Calculated properties

## CrAgKO3 (Cmcm, #63)
r²SCAN results
total magnetic moment per atom: 0.00 Bohr magnetons per atom

## CsMnBr3 (P63/mmc), -1% biaxial strain in the (0001) plane
HISS results
remark: not the ground state
calculated VBM–CBM gap: 4.37 eV

## Ag6CaSi2 (P4/mmm, #123)
HSE results
calculated VBM–CBM gap: 0.00 eV

## AuPdV (Pmmm, #47), [001] axis strained uniaxially by -1%
r²SCAN results
density of electronic states g(E) within roughly 0.2 eV on either side of the Fermi level: 0.695 states/eV per atom
strain energy per atom: 1.025 meV per atom
uniaxial stress (tension positive): -2.122 GPa

## Sb2PTe3 (Cm, #8)
r2SCAN+D3(BJ) results
mean first-shell distance at the Sb site: 2.968 Å

## Ni3Co2W2 (Cmmm, #65)
r²SCAN results
total magnetic moment per atom: 0.77 Bohr magnetons per atom

## NiCo3Ti2SiGe3 (P1, #1)
OFR2 results
density of electronic states g(E) within roughly 0.2 eV on either side of the Fermi level: 0.750 states/eV per atom

## alpha-Bi, +2% equibiaxial strain in (10-10), other strain components zero
HSE results
calculated VBM–CBM gap: 0.00 eV
expt.: unstrained Bi (R-3m): smallest direct gap = 0.01 eV (semimetal, gap at L point, approximate)

## CuCaAsF (P4/nmm, #129)
r²SCAN results
volume per atom: 16.3 Å³/atom

## SnZnF6 (R-3, #148)
DD-RSH-CAM results
calculated VBM–CBM gap: 10.30 eV

## zircon-type ScVO4 (I41/amd), +3% biaxial strain in the (001) plane
PET-OMAD-S+D3(BJ) (machine-learned potential) results
volume per atom: 11.9 Å³/atom
expt.: unstrained ScVO4 (I41/amd): volume = 11.79 Å³/atom (296 K, diffraction)

## ScYS (P4/nmm, #129)
PET-MAD-S 1.6 (machine-learned potential) results
lowest zone-center optical phonon frequency (negative if imaginary): 119.8 cm⁻¹

## Pd2USi2 (I4/mmm, #139), +3.6% equibiaxial strain in (001), other strain components zero
DFT-LDA results
density of electronic states g(E) within roughly 0.4 eV on either side of the Fermi level: 1.669 states/eV per atom
strain energy per atom: 42.63 meV per atom
average of the two in-plane principal stresses (tension taken as positive): 10.53 GPa

## Pt9MnTa2 (P4/mmm, #123), with the lattice vectors of Zr2MnPt9
r²SCAN results
mean NN distance: 2.757 Å
mean Ta-site bond distance (CN = 12): 2.808 Å

## Sn4Ni4Ru3FeMn4 (P-43m, #215)
GGA-PBEsol results
volume per atom: 13.9 Å³/atom

## SnCs4O4 (C2/m, #12)
N12 results
effective mass of electrons: 0.43 mₑ

## VSn3S5Se3 (Cm)
optB88-vdW results
density of electronic states g(E) within roughly 0.4 eV on either side of the Fermi level: 0.461 states/eV per atom
near-EF spin polarization: 52.39 %
largest local magnetic moment (spin contribution): 1.144 μB

## cubic perovskite SnPbO3
r²SCAN results
effective mass of electrons: 0.27 mₑ

## MgCd3Se3Te (Pmm2), +1% biaxial strain in the (001) plane
PET-OMAD-S (machine-learned potential) results
strain energy per atom: 1.498 meV per atom
average of the two in-plane principal stresses (tension taken as positive): 1.039 GPa

## C5FeO5 (C2/c, #15)
HSE06+D3 results
remark: doubtful
reciprocal of the direction-averaged inverse hole effective mass: 6.814 mₑ

## Mn2AlIn (P4/mmm)
HISS results
calculated VBM–CBM gap: 0.00 eV

## Ag (Im-3m), +1.2% uniaxial strain along [001]
optB88-vdW results
calculated VBM–CBM gap: 0.00 eV
expt.: unstrained Ag (Fm-3m): band gap = 0 eV (a metal, no gap)

## Sb2AsTe (R-3m, #166)
GGA-PBEsol results
density of electronic states g(E) within roughly 0.4 eV on either side of the Fermi level: 0.551 states/eV per atom

## CdSc2O4 (Fd-3m), at 4 GPa
HSE results
calculated VBM–CBM gap: 4.58 eV